First-principles data

LDA gives trigonal SnNiAuIn in P3m1 (remark: doubtful: it includes the strain energy of another functional's geometry) an E$_f$ of -0.27 eV/atom.

PBE predicts that cubic BiTl$_2$Rb in Fm$\bar{3}$m ((001)-plane biaxial strain: +1.6%) has a mean atomic volume of 36.0 Å3/atom.

PBE predicts that trigonal TaHfVC$_3$ in P$\bar{3}$m1 (uniaxial strain ε = -1.6% along [0001]) has a lattice parameter a of 3.168 angstrom, a lattice parameter c of 15.00 angstrom, a density of 11.37 g/cc, a mean nearest-neighbor separation of 2.192 angstrom, a shortest Hf–neighbor distance in the first coordination shell of 2.252 angstrom and a distance from hafnium to the furthest atom in its first coordination sphere of 2.305 angstrom.

rSCAN gives hexagonal CdSiSe$_2$ in P$\bar{6}$m2 a D(E) averaged from about 0.2 eV below to about 0.2 eV above E$_F$ of 0.222 states/eV per atom.

r2SCAN gives monoclinic W$_2$MnTlO$_8$ in P2/c a largest on-site spin moment of 4.440 Bohr magnetons.

HSE06 gives spinel Cr$_2$HgS$_4$ a calculated band gap E$_g$ of 0.99 eV. As measured, Cr2HgS4 (Fd-3m) has an optical gap of 1.4 eV (optical absorption edge).

PBEsol predicts that tetragonal CoRuSi$_4$ in P4/mmm (remark: without LO-TO splitting) has a highest Γ-point phonon frequency of 386 cm^-1.

SevenNet-l3i5 (machine-learned potential) predicts that tetragonal Co$_2$MoVSi$_2$ in P$\bar{4}$m2 has an elastic modulus C$_{44}$ of 46.86 GPa, a Voigt-Reuss-Hill Poisson ratio ν$_{VRH}$ of 0.386, an isotropic aggregate V$_P$ of 6.306 km s⁻¹, an aggregate shear-wave velocity V$_S$ of 2.722 km s⁻¹ and a Debye characteristic temperature from elastic data of 381.6 K.